DFT results

## Bi2Sb2SeTe5 in Pm, 2D form, 1 layer
HSE06 results
remark: doubtful
conduction band minimum below the vacuum level: 4.33 eV

## AgAu in R-3m
PBEsol results
average DOS within approximately ±0.2 eV of the Fermi level: 0.293 states/eV per atom
Fermi velocity averaged over the Fermi surface: 13.06 10⁵ m/s

## TiHfSi2 in P2_1/m
SevenNet-l3i5 (machine-learned potential) results
heat of formation: -0.79 eV atom⁻¹

## Ru2NbTi (110) surface in P4/mmm, 8.7 Å film
PBEsol results
remark: doubtful
average DOS within approximately ±0.2 eV of the Fermi level: 0.787 states/eV per atom

## Ni2B (100) surface in I4/mcm, 5.0 Å film
PBE results
average DOS within approximately ±0.2 eV of the Fermi level: 0.639 states/eV per atom

## ZnMgTe2 in R3m
PBE+D4 results
volume: 31.0 Å³/atom

## bcc Fe (001) surface in Im-3m, 4.2 Å film
PBEsol results
vacuum work function: 3.93 eV
experiment: work function = 4.67 eV ((001) face)

## Zr2Hf4Se7S5, 2D form
PBEsol results
conduction band minimum below the vacuum level: 5.18 eV

## Pt (001) surface, 7.9 Å film
MACE-MPA-0 (machine-learned potential) results
surface formation energy: 1.99 J/m^2
experiment: Pt (Fm-3m): mean surface energy = 2.28 J/m² (at the melting point)

## ilmenite NiTiO3 in R-3, neutral O vacancy, 40-atom cell
r²SCAN results
remark: not the ground state
calculated maximum bandgap in the neighbourhood of the Fermi energy: 1.250 eV
calculated highest occupied to lowest unoccupied eigenvalue gap: 0.000 eV

## MnCrFe8B4Si2 in I4/m
PBE results
calculated VBM–CBM gap: 0.00 eV

## Hf2TeSe3 in P-3m1, 2D form, 1 layer
PBE+D3(BJ) results
average nearest-neighbor distance: 2.709 angstrom
thickness excluding van der Waals radii: 3.762 angstrom
lattice parameter a: 7.539 angstrom